First-principles data

Sb2TeS6 in C2/m, monoclinic | r2SCAN+D4 | density ρ 4.36 g/cm3 | decomposition energy (negative if stable) 118 meV/atom | DOS at the Fermi level 0.51 per eV per atom
Al3BC3 in P63/mmc | r2SCAN+rVV10 | density ρ 2.68 g/cm3 | decomposition energy (negative if stable) 6 meV/atom | cohesive energy E_c 6.02 eV/atom [experimental value: Al3BC3 (phase not stated): density 2.58 g/cm³ (ceramic)]
SrPd5 in P6/mmm, hexagonal | DFT (PBEsol) | formation energy per atom -0.34 eV/atom
Cd2ZnS3 in Imm2, orthorhombic, As-on-S substitution | the study of a defect (r2SCAN, against HSE06's band edges, with one trapped carrier's self-interaction removed) | defect formation energy at mid-gap under the most favorable growth conditions 1.10 eV
HfRhGe in Pnma, (112) surface | r2SCAN meta-GGA | work function φ 4.46 eV
Pb2BiAsTe2 in C2/c | r2SCAN+rVV10 | density ρ 8.43 g/cm3 | decomposition energy (negative if stable) 77 meV/atom | cohesive energy E_c 3.07 eV/atom | DOS at the Fermi level 0.02 per eV per atom
(40-1)-oriented BaTe2F10 surface in C2/c, monoclinic | r2SCAN+rVV10 | surface formation energy 0.30 J m-2
Ba3SbI3 in I4132, cubic | derived from HSE06, and from the study of self-trapping (r2SCAN+rVV10, with the carrier's self-interaction removed), with any spin-orbit correction | computed bandgap with any SOC correction, minus the depth of the hole polaron level 1.18 eV
β-TeO2 | r2SCAN+rVV10 | computed VBM–CBM gap 2.57 eV [experimental value: optical gap 3.7 eV (optical absorption)]
BiScO4 in P2/c, monoclinic | HSE06 hybrid DFT | computed E_g^dir 2.63 eV
VNi6Ge in P4/mmm, (001) surface, no spin | r2SCAN meta-GGA | surface formation energy 1.75 J m-2
delafossite CuNbN2 | r2SCAN meta-GGA | elastic shear modulus 62 GPa | modulus of elasticity in tension 171 GPa
ZrTa3N6 in P21/m, monoclinic | r2SCAN meta-GGA | cell volume per atom 11.0 Å3/atom
(0001)-oriented CsSbTeO6 surface in P312, trigonal | r2SCAN meta-GGA (remark: may be polar) | surface formation energy 0.95 J m-2
VFe2B4 in Immm, (112) surface | r2SCAN meta-GGA (remark: on (112), O next to V, H to B and Fe) | H2O dissociated-state energy with the fragments next to each other (r2SCAN meta-GGA) -0.47 eV
Cu5Cr2O10 in P-1, triclinic | r2SCAN+U | max. atomic moment 0.67 μB | spontaneous magnetization 0.00 T | energy by which FM order is favored over the best competing order -74 meV per magnetic atom
K3Ge(OH)S3·H2O in P-1, triclinic | HSE06 hybrid DFT | computed VBM–CBM gap 4.39 eV [experimental value: band gap 3.7 eV (triclinic)]
CoNiPt2 in P4/mmm, (102) surface | r2SCAN meta-GGA | surface formation energy 1.76 J m-2
(118)-oriented Ti5Al11 surface in I-4m2, tetragonal | r2SCAN meta-GGA (remark: on (118), next to Al and Ti) | dissociation barrier of adsorbed N2 (r2SCAN) 0.58 eV | N2 dissociated-state energy with the fragments next to each other (r2SCAN meta-GGA) -3.37 eV
(221)-oriented Ti3Zn2N surface in P4132, cubic | RPBE (remark: on the Zn side of (221)) | RPBE energy barrier for dissociative chemisorption of N2(g) 0.00 eV
Zn8MnTa15N32 in P1, triclinic | r2SCAN meta-GGA | density ρ 9.40 g/cm3 | decomposition energy (negative if stable) 55 meV/atom | cohesive energy E_c 6.06 eV/atom | DOS at the Fermi level 0.18 per eV per atom
(11-1)-oriented SrLaNiRuO6 surface in Pc, monoclinic | r2SCAN meta-GGA (remark: may be polar) | surface formation energy 1.48 J m-2
(10-11)-oriented ordered CdTe0.2Se0.8 surface in P3m1, trigonal | r2SCAN+rVV10 (remark: perhaps lowered by a distortion) | surface formation energy 0.47 J m-2
Zr4SiAs in Pmc21, orthorhombic | r2SCAN meta-GGA | density ρ 6.52 g/cm3 | decomposition energy (negative if stable) 68 meV/atom | cohesive energy E_c 5.91 eV/atom | DOS at the Fermi level 0.74 per eV per atom
(001)-oriented CsSm2CuSe4 surface in Cmcm, orthorhombic | r2SCAN meta-GGA | surface formation energy 0.40 J m-2
BaW2O6 in Cmcm, orthorhombic | r2SCAN meta-GGA | formation energy per atom -2.58 eV/atom
Ca3In2Cl8 in C2/m | r2SCAN+rVV10 | formation energy per atom -2.20 eV/atom
YAlC in Cmcm, orthorhombic | rev-vdW-DF2 | density ρ 4.37 g/cm3 | decomposition energy (negative if stable) -14 meV/atom | DOS at the Fermi level 0.13 per eV per atom
wakefieldite (YVO4) | the study of doping limits (r2SCAN, against HSE06's band edges) | E_pin(p-type) − E_VBM 0.93 eV | n-type doping limit below the CBM -0.97 eV
Li3Cu6Al in P21/m, monoclinic, face: (0 0 1) | DFT (PBEsol) | γ_(001) for the most stable termination 0.67 J m-2
La2GaN3 in C2/c, monoclinic | r2SCAN meta-GGA | formation energy per atom -1.26 eV/atom
(0001)-oriented NiIr3B3 surface in R-3, rhombohedral | the study of adsorption in HSE06 (starting from r2SCAN's structures) | hydrogen adsorption energy calculated with the HSE06 hybrid functional -0.68 eV | sulfur adsorption energy calculated with the HSE06 hybrid functional -1.534 eV | ΔΔE_ads(H − S) from HSE06 hybrid DFT 0.85 eV